{"formula": "ordered AlAs₀.₅Sb₀.₅", "sg": "R3̄m", "case": "(0 1 0) surface, 7.6 Å thick layer", "xc": "optB88-vdW", "density of states within about 0.2 eV of the Fermi level [states/eV per atom]": 0.449}
{"formula": "Mg3IrCu2", "sg": "P-3m1", "case": "(10-10) surface, 11.4 Å film", "xc": "r2SCAN", "mean distance to the nearest neighbour [Å]": 2.581, "distance between the film's outermost nuclei [Å]": 10.26, "shortest distance between two atoms [Å]": 2.456}
{"formula": "Fe₆PtPdNi₂", "sg": "P4mm", "case": "Cr_Fe (site 3 of 6), 8.33% Cr substitution", "xc": "MVS", "density of states within about 0.4 eV of the Fermi level [states/eV per atom]": 0.769, "spin polarisation near the Fermi level [%]": -43.63, "net spin moment of the cell [μB]": 40.3, "largest spin moment on one atom [μB]": 3.252}
{"formula": "ordered Sc₀.₃₇₅Ga₀.₆₂₅N", "sg": "I4̄m2", "xc": "r2SCAN", "formation energy [eV per atom]": -1.04}
{"formula": "CuGeO3", "sg": "P21/c", "case": "(010) surface, 13.5 Å film", "measured": "bulk CuGeO3 (orthorhombic chain germanate, Pmma): band gap 3.5 eV (optical absorption)", "xc": "PBEsol", "remark": "doubtful: two programs disagree under PBEsol", "calculated band gap [eV]": 0.00}
{"formula": "ordered HgS₀.₅Se₀.₂₅Te₀.₂₅", "sg": "I4̄2m", "case": "I_Te, on 1 of 4 sublattice sites", "xc": "HSE06", "remark": "doubtful: it includes the strain energy of another functional's geometry", "substitution energy [eV]": 0.16}
{"formula": "AuHf", "sg": "P4/nmm", "case": "(001) surface, 18.8 Å film", "xc": "r2SCAN", "mean distance to the nearest neighbour [Å]": 2.817, "distance between the film's outermost nuclei [Å]": 16.87, "shortest distance between two atoms [Å]": 2.747}
{"formula": "Ga2SSeTe", "sg": "Cm", "case": "(010) surface, 5.8 Å film", "xc": "r2SCAN", "electron affinity [eV]": 3.96}
{"formula": "ScAg₃Zn₂", "sg": "P6₃/mmc", "case": "Zr_Sc, on 1 of 6 sublattice sites", "xc": "HSE06", "substitution energy [eV]": 0.71}
{"formula": "Hf₂Ta₂V₃C₇", "sg": "R3̄m", "case": "Zr_Ta, 25% Zr substitution", "xc": "optB86b-vdW", "density of states within about 0.4 eV of the Fermi level [states/eV per atom]": 0.413}
{"formula": "AuAg₄In", "case": "(100) film, approximately 13 Å thick, indexed in the ordered unit cell, with Pd on the outermost Ag sites", "xc": "MGGAC", "work function [eV]": 4.66}
{"formula": "Ni₃AgCu₄", "sg": "Pmm2", "case": "neutral Ni_Ag, vs. pure elements, 32 atoms/cell", "xc": "PET-OMat-S (machine-learned potential)", "formation energy [eV]": -0.30}
{"formula": "Fe5Co3", "sg": "I4/mmm", "case": "(100) surface, 9.9 Å film", "xc": "r2SCAN", "net magnetic moment [μB per atom]": 2.46}
{"formula": "PbZn₃SSe₃", "sg": "Pmm2", "xc": "DD-r2SCANH", "calculated band gap [eV]": 1.56}
{"formula": "CaSb₂O₄", "sg": "C2/m", "case": "neutral Liᵢ, 28-atom host supercell", "xc": "r2SCAN+D3(BJ)", "net spin moment of the cell [μB]": 1, "largest spin moment on one atom [μB]": 0.069}
{"formula": "LaAu₂ZnAl", "sg": "I4̄m2", "case": "(1 0 0) surface, 4.2 Å thick layer", "xc": "HSE06", "work function [eV]": 3.82}
{"formula": "Co₃Si", "sg": "Cmcm", "case": "(1 0 0) surface, 9.3 Å thick layer", "xc": "CHGNet 0.3.0 (machine-learned potential)", "surface energy [J/m²]": 1.69}
{"formula": "FrNaH₂", "sg": "P4/nmm", "xc": "PBEsol", "calculated band gap [eV]": 2.39}
{"formula": "LaPt4Zn", "sg": "F-43m", "case": "Ni substituting for Pt, 1 in 16", "xc": "HSE06", "density of states within about 0.4 eV of the Fermi level [states/eV per atom]": 0.307}
{"formula": "ordered AlAs₀.₃₇₅P₀.₁₂₅Sb₀.₅", "sg": "C2", "xc": "rSCAN", "hole mass (harmonic mean over directions) [m_e]": 0.280}
{"formula": "RbBrF6", "sg": "R-3m", "xc": "SCAN", "calculated smallest direct gap [eV]": 4.471}
{"formula": "RbK4CuSb2", "sg": "R-3m", "xc": "PBEsol", "volume [Å³ per atom]": 35.4}
{"formula": "YbCr₂Si₂", "sg": "I4/mmm", "xc": "HSE12s", "density of states within about 0.4 eV of the Fermi level [states/eV per atom]": 0.328, "spin polarisation near the Fermi level [%]": -11.65, "largest spin moment on one atom [μB]": 0.673}
{"formula": "K₄CdBi₂", "sg": "R3̄m", "case": "(112̄0) surface, 15.2 Å thick layer", "xc": "PBEsol", "electron affinity [eV]": 2.88}